Computed values

Task: estimate the GW (G0W0 from HSE06) result for Ni_Nb in monoclinic Ba2LaNbO6 (C2/m) (1 of 4 replaced).
Answer: calculated widest gap near the Fermi level 2.138 eV and calculated gap between filled and empty levels 1.153 eV

Task: estimate the r²SCAN50 result for neutral As_Al (next to 4 As) in orthorhombic In3Al3P2As4 (C222) (24-atom host supercell) (remark: doubtful: the k-mesh, or the interpolation on it, may be too coarse).
Answer: calculated widest gap near the Fermi level 1.715 eV and calculated gap between filled and empty levels 1.715 eV

Q: What does r²SCAN0 give for Sn3Si4Ge7 (Imm2)?
A: The calculated widest gap near the Fermi level is 1.251 eV and the calculated gap between filled and empty levels is 1.251 eV.

Task: estimate the mBEEF result for I_Te (site 1 of 3) in monoclinic Mg2CdTe3 (Cc) (1 of 18 replaced).
Answer: calculated widest gap near the Fermi level 2.396 eV and calculated gap between filled and empty levels 0.000 eV

Q: What does DFT-HSE06 give for a neutral Ga vacancy (site 4 of 6) in InGa6As3Sb4 (Imm2) (28-atom cell)?
A: The calculated widest gap near the Fermi level is 0.372 eV and the calculated gap between filled and empty levels is 0.000 eV.

Task: estimate the DFT-HSE06 result for monoclinic SnGe3O8 (C2).
Answer: calculated widest gap near the Fermi level 4.859 eV and calculated gap between filled and empty levels 4.859 eV

Task: estimate the DFT-r2SCAN result for Ir_Co in tetragonal zinc cobaltite (I41/amd) (1 of 8 replaced).
Answer: calculated widest gap near the Fermi level 0.832 eV and calculated gap between filled and empty levels 0.832 eV
As measured, ZnCo2O4 (Fd-3m) has a band gap of 1.3 eV (film, x-ray photoemission and absorption with optical spectroscopy).

Q: What does DFT-HSE06 give for monoclinic Cd3Zn3Se5Te (Cm)?
A: The calculated widest gap near the Fermi level is 1.671 eV and the calculated gap between filled and empty levels is 1.671 eV.

Q: What does HSE06+D3(BJ) give for Bi_Sb in tetradymite-type Sb2SeTe2 (1 of 14 replaced)?
A: The calculated widest gap near the Fermi level is 0.491 eV and the calculated gap between filled and empty levels is 0.491 eV.
In the lab, undoped Sb2SeTe2 (R-3m) shows a band gap of 0.34 eV (296 K, optical transmission).

Q: What does TM give for monoclinic KMgCuS2 (P2/c)?
A: The calculated widest gap near the Fermi level is 2.408 eV and the calculated gap between filled and empty levels is 2.408 eV.

Q: What does DFT-HSE06 give for W_Ag in wurtz-stannite Ag2CdGeS4 (1 of 8 replaced)?
A: The calculated widest gap near the Fermi level is 0.435 eV, the calculated gap between filled and empty levels is 0.435 eV, the net spin moment of the cell is 1 μB and the largest spin moment on one atom is 0.675 μB.
When undoped Ag2CdGeS4 (orthorhombic, Pna2_1, Pna21) is measured, the band gap is 2.32 eV.

Task: estimate the DFT-r2SCAN result for a neutral Sn vacancy in MgSnC2O6 (R-3) (40-atom cell).
Answer: calculated widest gap near the Fermi level 2.413 eV and calculated gap between filled and empty levels 2.413 eV

Task: estimate the HSE06+D3(BJ) result for P_N (site 1 of 3) in monoclinic N5S5Cl (C2/c) (1 of 20 replaced).
Answer: calculated widest gap near the Fermi level 2.112 eV and calculated gap between filled and empty levels 2.112 eV

Task: estimate the DFT-HSE06 result for O_F in elpasolite-type K2LiFeF6 (Fm-3m) (1 of 24 replaced).
Answer: calculated widest gap near the Fermi level 3.928 eV, calculated gap between filled and empty levels 3.928 eV, net spin moment of the cell 19 μB and largest spin moment on one atom 4.258 μB

Q: What does HSE06+D3(BJ) give for trigonal Zr2SnPtSe8 (P3m1)?
A: The calculated widest gap near the Fermi level is 0.501 eV and the calculated gap between filled and empty levels is 0.501 eV.

Task: estimate the OFR2 result for a neutral Se vacancy (site 1 of 5) in MgZn6Se5Te2 (R3m) (42-atom cell).
Answer: calculated widest gap near the Fermi level 0.544 eV and calculated gap between filled and empty levels 0.544 eV